DFT results

## Lu$_3$C$_2$ (lutetium carbide) in P$\bar{3}$m1, #164, lattice fixed to that of Sc$_3$C$_2$
OFR2 results
mean density of states in a window of roughly ±0.2 eV centred on E$_F$: 0.832 states/eV per atom

## SrPtP$_6$ (strontium platinum phosphide) in C2/m, #12
AM05 results
ΔE$_f$: -0.5 eV/atom

## Sc$_2$In$_2$P$_3$F$_3$ in C2, #5
PET-MAD-S 1.6 (machine-learned potential) results
remark: without LO-TO splitting
highest Γ-point phonon frequency: 443 cm-1

## La$_4$AsPTe$_2$ in Pmm2, #25, under biaxial strain of -1% in the (001) plane
DFT (r2SCAN) results
V/N: 31 Å3/atom

## Ti6MoFe in I4/mmm, +1.5% uniaxial strain along [001]
DFT (r2SCAN) results
mean density of states in a window of roughly ±0.2 eV centred on E$_F$: 1.223 states/eV per atom
energy relative to the unstrained structure: 1.222 meV/atom
uniaxial tensile stress (negative in compression): 2.099 GPa

## C$_{26}$H$_{17}$F$_2$NO$_4$ in P$\bar{1}$, #2, under an applied pressure of 2 GPa
rVV10 results
lattice constant a: 8.871 angstrom
b: 9.028 angstrom
length of lattice vector c: 11.81 angstrom
theoretical density: 1.690 g/cm³
mean nearest-neighbor separation: 1.175 angstrom
minimum distance from O to its nearest neighbors: 1.221 angstrom
measured: C26H17F2NO4 (P-1): a = 9.309, b = 9.593, c = 12.074 Å (single crystal, 173 K, single-crystal X-ray diffraction, on the paper's own axes)

## C$_{10}$H$_6$As$_4$O$_4$ in Fmmm, #69
HSE06+D3(BJ) results
remark: doubtful: it includes the strain energy of another functional's geometry
ΔE$_f$: -0.1 eV/atom

## C6H11NO2 in P-1, +1% uniaxial strain along [010]
HSE06+D3(BJ) results
remark: doubtful: a label or description may not fit the structure that was computed
calculated VBM–CBM gap: 6.6 eV

## Fe$_3$Cu$_5$ intermetallic in P2/m, #10, under an applied pressure of 8 GPa
DFT-PBEsol results
remark: doubtful
mean density of states in a window of roughly ±0.4 eV centred on E$_F$: 0.861 states/eV per atom
largest single-site spin moment (m$_{max}$): 2.527 μB

## FeCoSi in Pnma, -1.2% biaxial strain in the (010) plane
MACE-MPA-0 (machine-learned potential) results
V/N: 11 Å3/atom

## Ca$_2$RuBiO$_6$ (calcium ruthenium bismuth oxide) in C2/m, #12
MACE-MPA-0 (machine-learned potential) results
V/N: 14 Å3/atom

## Pb$_3$Sb$_2$O$_8$ in C2/m, #12
r2SCAN+rVV10 results
ΔE$_f$: -1.4 eV/atom

## Mn$_5$Co$_6$Si (manganese cobalt silicide) in Immm, #71
BEEF-vdW results
mean density of states in a window of roughly ±0.4 eV centred on E$_F$: 0.642 states/eV per atom
spin polarization near E$_F$: 77.60 %
largest single-site spin moment (m$_{max}$): 2.912 μB

## MnP-type NiGe
DFT-PBEsol results
V/N: 13 Å3/atom
measured: volume = 13.40 Å³/atom (diffraction)

## C$_6$H$_6$BFO$_2$ in P2$_1$/c, #14
HSE06+D3 results
V/N: 10 Å3/atom
measured: volume = 10.13 Å³/atom (294 K, diffraction)

## Ca$_3$Ni$_7$SiGe in R$\bar{3}$m, #166, R$\bar{3}$m-ordered, unlike-pair fraction 100%
r2SCAN+rVV10 results
calculated VBM–CBM gap: 0.0 eV